First-principles data

Sc$_{3}$AlN$_{4}$ (scandium aluminum nitride) in I4/mmm, #139, at 10 GPa
functional: LAK
calculated min. direct gap: 0.950 eV

PtS$_{3}$Se$_{3}$Zr$_{2}$ in P3m1, #156
functional: HSEsol
calculated min. direct gap: 1.598 eV

Br$_{3}$H$_{2}$I$_{2}$In in P1, #1
functional: rVV10
formation energy: -0.6 eV atom⁻¹

AgCr$_{2}$BiF$_{8}$ (silver chromium bismuth fluoride) in I422, #97
functional: HSE06
calculated VBM–CBM gap: 3.9 eV

NiAs-type AlAs in P63/mmc, +2.4% biaxial strain in the (0001) plane
functional: LDA
atomic volume: 18 Å³ per atom
experiment: unstrained AlAs (F-43m): volume 22.67 Å³/atom (diffraction)

intermetallic Cd$_{3}$Sn in P4/mmm, #123, on the lattice of In3Sn
functional: MS-B86bl
remark: doubtful
DOS within ~0.2 eV of E$_{F}$: 0.458 states/eV per atom
average Fermi velocity: 11.84 10⁵ m/s

intermetallic Ta$_{4}$Pt in C2/m, #12
functional: PBEsol
B$_{0}$: 227 GPa

MoO$_{10}$Si$_{2}$W in P$\bar{1}$, #2
functional: HSE06
formation energy: -2.3 eV atom⁻¹

MgHgSe$_{2}$ (magnesium mercury selenide) in I$\bar{4}$2d, #122, -2% uniaxial strain along [001]
functional: LDA
remark: without LO-TO splitting
highest-frequency Γ mode without LO–TO splitting: 301 cm⁻¹

zinc telluride (ZnTe) in P6$_{4}$22, #181, -2.4% biaxial strain in the (11-20) plane
functional: SevenNet-0+D3(BJ) (machine-learned potential)
ΔE vs. the undeformed cell: 6.750 meV atom⁻¹
mean in-plane stress (negative in compression): -1.806 GPa

Pt$_{2}$S$_{2}$Se$_{4}$Ti in P3m1, #156, at 4 GPa
functional: rVV10
atomic volume: 20 Å³ per atom

Mg4S5O3 in R3
functional: LDA
remark: doubtful: it includes the strain energy of another functional's geometry
formation energy: -1.4 eV atom⁻¹

intermetallic ScNbRuFe in F$\bar{4}$3m, #216
functional: AM05
formation energy: -0.3 eV atom⁻¹

FeB-type HfSi in Pnma, at 2.5 GPa
functional: PET-OMAD-S (machine-learned potential)
lowest Γ-point phonon frequency excluding acoustic modes (imaginary reported as negative): 110.8 cm⁻¹

RhCu4Al3 in P3m1
functional: MACE-MPA-0 (machine-learned potential)
G$_{VRH}$: 45.45 GPa
Young's modulus E in the Hill approximation: 121.1 GPa
elastic modulus C$_{11}$: 174.7 GPa
elastic modulus C$_{12}$: 89.19 GPa
elastic modulus C$_{13}$: 85.60 GPa
elastic modulus C$_{33}$: 218.3 GPa

intermetallic ZnSc$_{2}$Au in Fm$\bar{3}$m, #225
functional: r2SCAN+SOC
DOS within ~0.2 eV of E$_{F}$: 0.585 states/eV per atom
average Fermi velocity: 4.611 10⁵ m/s